PdSi$_2$Zr$_2$ [Immm, #71]
functional: r²SCAN
DOS within ~0.2 eV of E$_F$: 0.570 states/eV per atom
orientationally averaged unscreened plasma frequency: 4.231 eV
ρ$_{0λ}$ averaged over transport directions: 13.43 10⁻¹⁶ Ω m²

Ga$_2$InN$_3$Zr$_6$ [C2/m, #12]
functional: MACE-MPA-0 (machine-learned potential)
Hill shear modulus: 58.32 GPa
Hill-averaged Young's modulus: 151.0 GPa
Hill-averaged Poisson ratio: 0.295
isotropic aggregate V$_P$: 5.358 km/s
polycrystalline transverse sound velocity: 2.890 km/s
elastic Debye temperature θ$_D$: 375.6 K

Ag$_2$CaSi$_2$ [I4/mmm, #139]
functional: r²SCAN
c-axis resistivity scaling figure of merit (ρ$_{0λ}$): 11.74 10⁻¹⁶ Ω m²

Al$_3$La$_2$Zn [R$\bar{3}$m, #166]
functional: r²SCAN
softest optical mode frequency at q = 0 (negative if unstable): 101.4 cm⁻¹

AsHSr [P2$_1$/m, #11], -1.6% equibiaxial strain in (010)
functional: HSE06
softest optical mode frequency at q = 0 (negative if unstable): 63.86 cm⁻¹

AgCl$_7$Cs$_2$ [I4/mmm, #139], under uniaxial strain of +2.4% in the [001] direction, other dimensions fixed
functional: r²SCAN
remark: doubtful
one-third of the trace of the high-frequency dielectric tensor: 4.519
zero-frequency electronic refractive index (directional average): 2.126

Ga$_2$PtRhTi$_2$ [P$\bar{6}$m2, #187], +0.8% equibiaxial strain in (0001)
functional: SevenNet-l3i5 (machine-learned potential)
mean atomic volume: 15.5 Å³ per atom

B$_4$CCl$_6$O [R3m, #160]
functional: HSE06+D3(BJ)
mean atomic volume: 21.7 Å³ per atom
experiment: volume 22.69 Å³/atom (292 K, diffraction)

Ga$_2$S$_3$TeTl$_2$ [P3m1, #156]
functional: LDA
E$_f$: -0.30 eV/atom

Xe [Pm-3n]
functional: r2SCAN+D3(BJ)
remark: without LO-TO splitting
top zone-centre optical mode: 62 cm⁻¹

Pt$_3$Se$_2$ [R32, #155]
functional: N12
mean atomic volume: 18.6 Å³ per atom

LaPtSn2Si [I4mm]
functional: PBEsol
E$_f$: -0.74 eV/atom